Simulation summary

[HSE06] LiInS2 (lithium indium sulfide) (space group I4/mcm): computed band gap = 2.81 eV [measured: LiInS2 (orthorhombic wurtzite-type (beta-NaFeO2 type), Pna21): band gap = 3.72 eV (single crystal, 80 K, optical absorption edge)]